Cd2ZnS3 (P3m1) by Stillinger-Weber (force field) (remark: without LO-TO splitting) => ω_max(Γ) 443 cm-1
4H-elemental silver (No. 194), +1.5% [1-100] uniaxial strain by MACE-MPA-0 (machine-learned potential) => mean atomic volume 18.1 Å³ per atom [measured: unstrained Ag (P63/mmc): volume 18.04 Å³/atom (diffraction)]
tetragonal ordered CaHf0.5Zr0.5O3 (No. 87) by revTPSS => computed minimum direct band gap 4.067 eV
tetragonal Nd2ZnO4 (No. 139) by SevenNet-0 (machine-learned potential) => bulk elastic modulus 129 GPa
trigonal GeC (germanium carbide) (No. 156) by PBEsol => elastic tensor component C33 452.0 GPa, elastic tensor component C44 131.2 GPa, ν_VRH 0.178, Vickers hardness (empirical model) 23.00 GPa, longitudinal sound speed in the polycrystalline material 8.108 km s⁻¹, isotropic aggregate V_S 5.075 km s⁻¹
orthorhombic TiVGe2 (No. 25), sheared by +1.5% between the [001] and [010] axes by PBEsol => DOS near E_F (about ±0.2 eV) 0.670 states/eV per atom, average Fermi velocity 3.903 10⁵ m/s
K4CdP2 (R-3m), +1.6% uniaxial strain along [11-20] by r2SCAN (remark: doubtful) => static ε_r 7.9
GeSiN2O (Cm), +1.5% uniaxial strain along [010] by HSE06@PBE => computed band gap 4.82 eV
tetragonal ordered Sc0.5Al0.5N (No. 123), (100)-plane biaxial strain: -0.8% by RPBE => computed band gap 0.68 eV
antiperovskite Sc3InC (Pm-3m) by PET-OMat-S (machine-learned potential) => Hill-averaged shear modulus G_H 80.44 GPa, VRH Young's modulus 188.2 GPa, elastic tensor component C11 201.0 GPa, elastic tensor component C12 42.11 GPa, elastic tensor component C44 81.09 GPa, ν_VRH 0.170
tetragonal Na3NbO8 (No. 121) by PBEsol => effective mass of electrons 2.17 m_e
tetragonal Bi2VAsO8 (No. 82), (110)-plane biaxial strain: +1.6% by r2SCAN0 => computed minimum direct band gap 4.665 eV
rutile vanadium dioxide, +1.2% [001] uniaxial strain by PBEsol => DOS near E_F (about ±0.2 eV) 0.505 states/eV per atom, spin polarisation in the vicinity of the Fermi level 90.66 %, maximum atom-resolved spin moment 1.030 μ_B, strain energy per atom 1.446 meV atom⁻¹, longitudinal stress in uniaxial tension (+) or compression (−) 4.216 GPa
D022 titanium trialuminide (No. 139), -2.4% [110] uniaxial strain by EAM (force field) (remark: doubtful: it relaxed to a cell whose proportions differ from the given one's by over 8%) => mean atomic volume 17.0 Å³ per atom
orthorhombic PdCuSn8 (No. 21) by revPBE => lowest zone-centre optic mode frequency (negative when imaginary) 38.20 cm-1
rhombohedral ZrSiC2 (No. 160), +1.5% [0001] uniaxial strain by LDA => mean atomic volume 12.9 Å³ per atom